Computed values

tetragonal PtCu$_{3}$La$_{2}$Ge$_{4}$ [No. 115], neutral Ge vacancy defect (site 1 of 3), cell size N$_{atoms}$ = 30 | SG4 | DOS within ~0.4 eV of E$_{F}$: 0.465 states/eV per atom
tetragonal Zn$_{3}$Au$_{4}$Ni [No. 123], (110) slab, film 4.4 angstroms in thickness | HSE06 (remark: doubtful) | DOS within ~0.2 eV of E$_{F}$: 0.336 states/eV per atom
rhombohedral BiKSe$_{2}$ [No. 160], (11-20) slab, film 6.3 angstroms in thickness | GW (G0W0@r²SCAN) | calculated electronic band gap: 2.81 eV; vs experiment: bulk BiKSe2 (R-3m): band gap 1.09 eV (powder, diffuse reflectance)
orthorhombic NbTiO$_{4}$ [No. 51] | r²SCAN+D3(BJ) (remark: doubtful: it includes the strain energy of another functional's geometry) | formation energy from the elements: -2.88 eV per atom
Sr2ZnNBi [P21/m], (010) surface, 6.3 Å film | vdW-DF-cx (remark: doubtful) | ionisation energy: 3.11 eV
triclinic SnLiRbBrCl$_{5}$ [No. 1] | r2SCAN | mixing energy relative to RbLiSnCl$_{6}$ and RbLiSnBr$_{6}$ in the P312 structure: -0.805 meV per atom
tetragonal MnPdSrGe$_{2}$ [No. 119], (100) slab, film 8.5 angstroms in thickness | r2SCAN (remark: doubtful: it includes the strain energy of another functional's geometry) | surface energy per unit area: 1.17 J/m2
tetragonal ScGeO [No. 129], (100) slab, film 7.4 angstroms in thickness | HSE06 | calculated electronic band gap: 0.00 eV
hexagonal InY$_{3}$N$_{2}$ [No. 194], neutral Y-on-In antisite, cell size N$_{atoms}$ = 36 | r2SCAN | average outward breathing displacement of the defect's nearest neighbours: 0.039 Å | displacement d$_{max}$ of the most displaced host atom: 0.083 Å
Zr2FePtSbAs [Cc] | PBEsol (remark: doubtful) | directionally averaged hole effective mass (harmonic mean): 1.130 m_0
orthorhombic Sn$_{3}$Ti$_{3}$Zr$_{2}$Hf [No. 38] | r2SCAN | mean nearest-neighbour (NN) distance of hafnium for a coordination number of 11: 3.124 Å
chalcopyrite ZnSnAs2 [I-42d], Mo substituting for Sn, 1 in 8 | rMS-RPBEl (remark: doubtful: it includes the strain energy of another functional's geometry) | substitutional energy: 1.92 eV
Mo2CrRuN4 [P3m1], (11-20) surface, 5.6 Å film | r2SCAN | DOS within ~0.2 eV of E$_{F}$: 0.554 states/eV per atom
TiZn3 [P63/mmc], (0001) surface, 8.5 Å film | PBEsol | DOS within ~0.2 eV of E$_{F}$: 0.876 states/eV per atom
In$_{2}$ZnPdPt$_{2}$Hf$_{3}$, slab model of the (010) surface, t$_{film}$ ≈ 13 Å, surface ∥ parent {10-10}_hex, Al replacing the outermost In | vdW-DF-cx | workfunction: 3.86 eV
AgZn2GaSe4 [Pm], Co substituting for Ga, 1 in 4 | r²SCAN+rVV10 (remark: doubtful: the moment doesn't fit the electron count, so bands are partly filled on this k-mesh) | calculated widest gap in the density of states around E$_{F}$: 0.316 eV | calculated HOMO-LUMO energy gap ΔE$_{HL}$: 0.000 eV
orthorhombic Pd$_{4}$Sr$_{3}$Sb$_{4}$ [No. 71], neutral Sr vacancy defect (12-fold site), 33-atom cell, μ$_{i}$ = μ$_{i}$(pure element) | PBEsol | ΔE$_{f}$: 3.71 eV
tetragonal CrGeO$_{4}$ [No. 109], (110) slab, film 6.6 angstroms in thickness | r2SCAN | net magnetic moment μ: 0.33 Bohr magnetons per atom
tetragonal BaHAt [No. 129], (100) slab, film 9.4 angstroms in thickness | mBEEF | ionisation energy: 5.00 eV
Cr3Si-type Nb$_{3}$Si, Ca on the Nb site, 1/24 substitution | PBEsol | DOS within ~0.4 eV of E$_{F}$: 0.982 states/eV per atom
orthorhombic Pt$_{2}$Y$_{3}$Si$_{3}$ [No. 63] | PBEsol | lowest optical-branch frequency at the BZ center (negative for an imaginary mode): 51.59 cm^-1
rhombohedral SnGaBiTe [No. 160] | rVV10 | DOS within ~0.2 eV of E$_{F}$: 0.164 states/eV per atom | average Fermi velocity: 4.335 10⁵ m/s | G$_{VRH}$: 10.37 GPa | isotropic Young's modulus in the Voigt–Reuss–Hill (VRH) scheme: 27.42 GPa | C11: 44.87 GPa | C12: 18.62 GPa
monoclinic Hg$_{4}$Cd$_{2}$S$_{3}$Se$_{3}$ [No. 8] | LDA (remark: doubtful: it includes the strain energy of another functional's geometry) | formation energy from the elements: -0.33 eV per atom
CrPO5 [Cc] | r²SCAN+rVV10 | largest atomic spin magnetic moment: 0.886 μ_B